Simulation summary

1. Al4GeO8 [C2/m], -2% uniaxial strain along [100]: DSH computed band gap 8.03 eV
2. ZnCdSSe [Cm]: DFT (r2SCAN) computed band gap 1.58 eV; vs measured: Cd0.5Zn0.5S0.5Se0.5 (wurtzite, P63mc): band gap 2.45 eV (film, 300 K, optical transmission)
3. As2SSe2 [R-3m, #166]: PBE0-1/3 computed band gap 1.64 eV; vs measured: As2SSe2 (amorphous): optical gap 1.62 eV (298 K, glass; edge at 15% transmission, 0.178 cm thick (absorption about 8 cm-1), optical transmission)
4. Ag2GaO4 [I41/a]: hybrid DFT (HSE06) computed band gap 0.00 eV
5. GaAlIn2As2Sb2 [Pm, #6], (001)-plane biaxial strain: +3%: optB88-vdW computed band gap 0.00 eV
6. NaKO [P4/nmm, #129]: hybrid DFT (HSE06) computed band gap 3.74 eV
7. ScLuN2 [C2/m, #12]: hybrid DFT (HSE06) computed band gap 0.86 eV
8. ScBiO4 [P2/c]: SCAN+rVV10 computed band gap 1.45 eV
9. TaWMo2N4 [P-3m1], at 6 GPa: DFT (LDA) computed band gap 0.00 eV
10. Al2Sc2YN5 [Cm, #8]: DFT (LDA) computed band gap 0.43 eV
11. GaInAgMg [Cm, #8]: hybrid DFT (HSE06) computed band gap 0.00 eV
12. Ga3Co2Mn [P4/mmm, #123], (110)-plane biaxial strain: -3.6%: DFT (PBEsol) computed band gap 0.00 eV
13. Co4MnGd [F-43m, #216]: LDA+U+SOC (remark: not the ground state) computed band gap 0.00 eV
14. ZnAl [Cm, #8], at the lattice parameters of AlCu: DFT (PBEsol) computed band gap 0.00 eV
15. PtF3 [R-3c, #167]: TPSS computed band gap 0.00 eV
16. Zn4BeS3Te2 [R3m, #160], (10-10)-plane biaxial strain: +2%: DFT (LDA) (remark: doubtful: the gap is so narrow that the bands may be crossed or inverted) computed band gap 0.06 eV